DFT results

| crystal | symmetry | case | measured | functional | remark | result |
|---|---|---|---|---|---|---|
| Zr4SiN5 | R-3m | - | - | BEEF-vdW | doubtful | density of states within about 0.2 eV of the Fermi energy 0.383 states/eV per atom |
| ZrNb2MoGe4 | R-3m | - | - | PET-OMAD-S (machine-learned potential) | - | E_f -0.27 eV atom⁻¹ |
| 1T-platinum diselenide | P-3m1 | - | - | PET-OMAD-S (machine-learned potential) | doubtful: it includes the strain energy of another functional's geometry | E_f -0.40 eV atom⁻¹ |
| Cs2ZnCl3F2 | Amm2 | -0.5% strain applied along the [010] axis | - | GGA-PBEsol | - | atomic volume 26.0 Å3/atom |
| Xe | P63/mmc | at 4 GPa | Xe (Fm-3m) at ambient pressure: band gap 9.33 eV (limit of the j=3/2 exciton series) | HSE06+D3 | - | calculated band gap 7.69 eV |
| PbBeZn2S4 | P3m1 | on the lattice of PbBeZn2Se4 | - | GLLB-SC | - | m_e* 1.30 m_0 |
| TaRhCoZn | F-43m | - | - | GGA-PBEsol | - | E_f -0.36 eV atom⁻¹ |
| Au2SnBi | Pmmn | - | - | r²SCAN | doubtful: the average over energy may be far from the value at the Fermi level itself, and can even change the other way | density of states within about 0.2 eV of the Fermi energy 0.420 states/eV per atom |
| NiCu | Pm-3m | - | - | PET-OMat-S (machine-learned potential) | - | atomic volume 11.2 Å3/atom |
| C12H8O4S4 | C2221 | biaxially strained by +2.4% in the (001) plane | - | LDA | - | calculated lowest direct bandgap 1.500 eV |
| Fe2Al3Ga | C2 | - | - | r²SCAN | - | mean distance d_avg of the 10 nearest atoms from the Fe site 2.560 Å |
| In6AlAs7 | R3m | lattice fixed to that of In6AlSb7 | - | r²SCAN | - | mean nearest-neighbour (NN) spacing 2.789 Å; mean distance d_avg of the 4 nearest atoms from the As site 2.816 Å |
| Ti2NiAl3 | R-3m | lattice fixed to that of Hf2NiAl3 | - | GGA-PBEsol | - | net magnetization 0.08 μB per atom |
| Pd7Cd | Fm-3m | - | - | WC | doubtful | density of states within about 0.2 eV of the Fermi energy 1.573 states/eV per atom |
| RhPdAs | P4/nmm | - | - | HISS | - | atomic volume 15.2 Å3/atom |
| GeF4 | C2/c | +2% biaxial strain in the (010) plane | unstrained GeF4 (I-43m): volume 16.50 Å³/atom (diffraction) | rVV10 | - | atomic volume 14.6 Å3/atom |
| Ba2SrFe3O9 | P-3m1 | +0.75% shear deformation between [11-20] and [1-100] | - | GGA-PBEsol | - | net magnetization 0.70 μB per atom |
| FeIrPdGa | F-43m | - | - | SevenNet-0 (machine-learned potential) | - | lowest q = 0 optical phonon frequency ν_opt (minus sign if imaginary) 74.38 cm⁻¹ |
| SrSnSe2 | P4/mmm | - | - | LDA | doubtful: it includes the strain energy of another functional's geometry | total-energy difference E − E_Cm -6.68 meV atom⁻¹ |
| V3Mn4Ge | R-3m | - | - | MACE-MPA-0 (machine-learned potential) | - | stiffness matrix element C44 123.0 GPa; Hill-averaged Poisson ratio 0.299; longitudinal wave speed c_L in a polycrystal 7.058 km s⁻¹; speed of sound (shear waves, polycrystal) 3.776 km s⁻¹; θ_D from elastic constants 549.1 K |
| BeCu2ZrS4 | Ama2 | - | - | HSE | - | atomic volume 17.9 Å3/atom |
| Ta5Pd2 | I4/mmm | - | - | LDA | - | density of states within about 0.2 eV of the Fermi energy 0.832 states/eV per atom |
| SiSe2 (silicon diselenide) | P-3m1 | - | - | LDA | - | isotropic shear modulus μ (Hill approximation) 28.74 GPa; aggregate Young's modulus Y (VRH) 70.38 GPa; total-energy difference E − E_I-42d 18.35 meV atom⁻¹; Hill-averaged Poisson ratio 0.224 |
| CuMoSe3Te | Pm | - | - | MACE-MPA-0 (machine-learned potential) | doubtful: it includes the strain energy of another functional's geometry | E_f -0.19 eV atom⁻¹ |
| Na3TaSeTe3 | R3m | - | - | HSE | - | calculated band gap 1.43 eV |
| C3H6Cl6Si3 | P-1 | - | - | r2SCAN+D3(BJ) | without LO-TO splitting | ω_max(Γ) 3104 cm⁻¹ |
| PtCoNi2Al4 | Amm2 | - | - | r²SCAN | - | atomic volume 12.4 Å3/atom |
| TiNbMoAl2 | P-1 | - | - | mBEEF | - | density of states within about 0.2 eV of the Fermi energy 0.704 states/eV per atom |
| Ti4SnC2Se | P-6m2 | - | - | SCAN | doubtful: it includes the strain energy of another functional's geometry | E_f -1.03 eV atom⁻¹ |
| GeBr2 | P63mc | - | - | GGA-PBEsol | - | m_e* 0.35 m_0 |
| In3Y4BN8 | P3m1 | - | - | GGA-PBEsol | - | atomic volume 15.7 Å3/atom |
| ZnSiP2 (zinc silicon phosphide) | Pna21 | - | ZnSiP2 (chalcopyrite, I-42d): band gap 2.05 eV (single crystal, 298 K, approximate value) | BLYP+D3(BJ) | - | calculated band gap 1.68 eV |